DFT results

cubic ReO$_3$ [Pm-3m], neutral oxygen vacancy, 32-atom simulation cell | r²SCAN | avg. 1NN radial relaxation around the defect (+ outward, − inward): 0.006 angstrom | greatest distance moved by any host atom: 0.080 angstrom
FeB-type TiSi [Pnma], (100)-oriented surface, 9.7 Å slab | CHGNet 0.3.0 (machine-learned potential) | surface energy per unit area: 1.57 J/m^2
monoclinic CoNiSi$_4$ [C2/m], (100)-oriented surface, 12.3 Å slab | r²SCAN | work function φ: 5.03 eV
AuGa2 [Fm-3m], (111) surface, 10.5 Å film | r²SCAN | work function φ: 4.39 eV
rhombohedral ordered In$_{0.5}$Ga$_{0.5}$AlO$_3$ [R3], neutral aluminum vacancy (site 1 of 2), pure-element reservoirs, 40-atom supercell | LAK (remark: doubtful: it includes the strain energy of another functional's geometry) | formation energy E$_f$: 12.59 eV
trigonal GeSi$_5$ [P3m1], (11-20)-oriented surface, 3.9 Å slab, dangling bonds saturated with H | GGA-PBE | slab thickness between the outermost non-H nuclei: 1.952 angstrom | shortest distance between non-H atoms: 2.350 angstrom
Mg2Cd3Te5 [P1], Se substituting for Te (site 5 of 5), 1 in 15 | HSE06@PBE | theoretical max. energy gap near E$_F$: 1.650 eV | theoretical highest occupied to lowest unoccupied eigenvalue gap: 1.650 eV; vs lab value: Cd0.6Mg0.4Te (alloy, F-43m): band gap = 2.35 eV (film, 5 K)
tetragonal ordered CaSe$_{0.5}$S$_{0.5}$ [P4/mmm] | GGA-PBEsol | arithmetic mean of the Voigt and Reuss shear moduli: 38.26 GPa | VRH-averaged elastic modulus E: 93.71 GPa | formation energy referenced to the Fm-3m phases of CaS and CaSe: 16.19 meV per atom | Poisson's ratio (Hill): 0.225 | longitudinal wave velocity of the polycrystalline aggregate: 5.682 km s⁻¹ | speed of sound (shear waves, polycrystal): 3.385 km s⁻¹